Calculated properties

Eu6Al22Sn (Fm-3m, No. 225) by PBE+U => largest atomic spin magnetic moment 6.750 μ_B
BiPS4 (I-4) by LDA (remark: without LO-TO splitting) => highest-frequency Γ mode without LO–TO splitting 528 1/cm
InAlN2 (P3m1, No. 156) by PET-OMat-S (machine-learned potential) => atomic volume 13.3 Å3/atom
SrPbNb2O6 (P4/mmm, No. 123) by PBEsol => DOS within ~0.2 eV of EF 0.313 states/eV per atom
NaCa (P4/mmm, No. 123) by SevenNet-0 (machine-learned potential) => lowest Γ-point phonon frequency excluding acoustic modes (imaginary reported as negative) 77.44 1/cm
GdCo3B2 (P6/mmm, No. 191), +3% uniaxial strain along [0001] by PBEsol => net magnetization 1.15 μB/atom [lab value: unstrained GdCo3B2 (P6/mmm): saturation moment per atom 1.08 μB]
InGaAl2AsSb3 (Pm) by PBEsol => atomic volume 28.6 Å3/atom
Li2TaNbO6 (R3, No. 146), -1% biaxial strain in the (0001) plane by HSE06@PBE => computed minimum direct band gap 5.502 eV
Al4B4N4As3P (P-6m2, No. 187), +1.5% biaxial strain in the (0001) plane by PBEsol+D3 => computed band gap Eg 0.00 eV
MoSeTe (P-6m2, No. 187) by GW (G0W0 from PBE) => computed band gap Eg 1.01 eV
Ru5Co3Al8 (Pmmm, No. 47) by optB88-vdW (remark: doubtful: it includes the strain energy of another functional's geometry) => formation energy -0.59 eV per atom
cubic CsPbBr3 by GLLB-SC => mh* (harmonic average over directions) 0.179 m0 [lab value: CsPbBr3 (Pnma): hole mass 0.24 m_e (single crystal, angle-resolved photoelectron spectroscopy)]